We ran MACE-MPA-0 (machine-learned potential) on GdScO3 in Pnma (-1% uniaxial strain along [001]) (remark: without LO-TO splitting) and found that its highest phonon wavenumber at q = 0 (without LO–TO splitting) is 632 cm^-1. In experiments on unstrained GdScO3 (Pnma), the highest zone-centre phonon is 669 cm⁻¹ (single crystal, polarized Raman scattering at room temperature).

When L12 Fe3Pt in Pm-3m (-3% biaxial strain in the (111) plane) is calculated with r2SCAN+SOC, the D(E) averaged from about 0.2 eV below to about 0.2 eV above EF is 0.769 states/eV per atom, the maximum site-projected spin moment is 3.000 Bohr magnetons and the max. abs. orbital moment on a single atom is 0.085 Bohr magnetons. Experiment gives unstrained Fe3Pt (Pm-3m) an ordered moment of 2.7 μB (for Fe).

When Cd₅SSe₅Zn in R3 is calculated with MGGAC, the calculated minimum vertical band gap is 2.014 eV.

When BeSiSb2 in I-42d is calculated with PET-OMAD-S (machine-learned potential) (remark: without LO-TO splitting), the highest phonon wavenumber at q = 0 (without LO–TO splitting) is 513 cm^-1.

We ran PET-OMAD-S (machine-learned potential) on B20 rhodium silicide in P2₁3 and found that its polycrystalline shear modulus in the Voigt-Reuss-Hill approximation is 82.33 GPa, its E_Hill is 220.5 GPa, its C11 is 326.7 GPa, its C12 is 178.7 GPa, its C44 is 88.42 GPa and its ν (Hill average) is 0.339.

When gamma-molybdenum monocarbide is calculated with HSE06 hybrid DFT, the lowest optical-branch frequency at the BZ center (negative for an imaginary mode) is 535.6 cm^-1.

When MnCuGa intermetallic in P6₃/mmc is calculated with MS-PBEl, the net spin moment is 1.10 Bohr magnetons per atom.

When Ca4ZnIn in P4/mmm is calculated with GGA-PBEsol, the resistivity ρ at 300 K is 32.0 μΩ-cm.

We ran r2SCAN meta-GGA on NbWMo4 in P3m1 and found that its resistivity ρ at 300 K is 4.9 μΩ-cm.

We ran HSE06 hybrid DFT on HNPb₂ in P3̄m1 (remark: without LO-TO splitting) and found that its highest phonon wavenumber at q = 0 (without LO–TO splitting) is 541 cm^-1.

We ran DFT-LDA on In₂S₂Te in I4₁md and found that its electron effective mass m* is 0.19 m_0.

We ran HSE06 hybrid DFT on ZrPtSn intermetallic in P6̄2m and found that its calculated energy band gap is 0.00 eV.

When F₆NO₂Pd in Cmmm (at a pressure of 1.5 GPa) is calculated with r2SCAN+D3(BJ), the lowest optical-branch frequency at the BZ center (negative for an imaginary mode) is -31.64 cm^-1.

When C₂NV₃ in Immm ((001)-plane biaxial strain: +1.5%) is calculated with MACE-MPA-0 (machine-learned potential), the lowest optical-branch frequency at the BZ center (negative for an imaginary mode) is 75.13 cm^-1.

We ran rigid-ion Morse (force field) on the nickel zirconium oxide NiZrO₃ in R3̄ and found that its C44 is 54.29 GPa, its Γ-point frequency of the computational cell's topmost phonon branch is 789.2 cm^-1, its ν (Hill average) is 0.323, its longitudinal sound speed in the polycrystalline material is 6.660 km s⁻¹, its vt (polycrystal) is 3.404 km s⁻¹ and its Debye temperature (elastic) is 499.4 K.

When the lithium lutetium ruthenium oxide LiLu₂RuO₆ in P2₁/c (-1.6% [010] uniaxial strain) is calculated with HISS, the V/N is 10.8 Å3/atom.